First-principles data

monoclinic MnCuO2 in No. 12 by r2SCAN+rVV10 → heat of formation -1.55 eV atom⁻¹
tetragonal Pd5MgS in No. 123 by r²SCAN → heat of formation -0.45 eV atom⁻¹
trigonal CdMg4Ca7O12 in No. 156 by PBE0 → heat of formation -2.72 eV atom⁻¹
orthorhombic ZnNi3Ho4 in No. 25 by r²SCAN → heat of formation -0.41 eV atom⁻¹
monoclinic PdGa3N20O56 in No. 5 by r2SCAN+rVV10 → heat of formation -0.40 eV atom⁻¹
orthorhombic HgErRbTe3 in No. 63 by HSE06+D3 → heat of formation -1.14 eV atom⁻¹
monoclinic Ta16InBa7O48 in No. 8 by B3LYP → heat of formation -3.23 eV atom⁻¹
La2Ti2O7 in Cmc21 by r2SCAN+rVV10 → heat of formation -3.69 eV atom⁻¹
Tl2Cu2SnTe4 in Fmm2 by r2SCAN+rVV10 → heat of formation -0.22 eV atom⁻¹
orthorhombic InZnBa3 in No. 63 by r2SCAN+rVV10 → heat of formation -0.31 eV atom⁻¹
trigonal AlZn6Ca2 in No. 164 by r2SCAN+rVV10 → heat of formation -0.25 eV atom⁻¹
TiTaSbO6 in P-1 by HSE06 → heat of formation -2.57 eV atom⁻¹
NaGaTiO4 in Pmmn by r2SCAN+U → heat of formation -2.58 eV atom⁻¹
Hf5FeSb2 in I4/mcm by r²SCAN → heat of formation -0.44 eV atom⁻¹
tetragonal CeSi2 (cerium disilicide) in No. 141 by r²SCAN → heat of formation -0.68 eV atom⁻¹; vs observed: formation enthalpy = -50 kcal/mol (298 K)
Cu3SbS4 in P-43m by r²SCAN → heat of formation -0.31 eV atom⁻¹; vs observed: Cu3SbS4 (I-42m): formation enthalpy = -248 kJ/mol (powder, 298 K, EMF)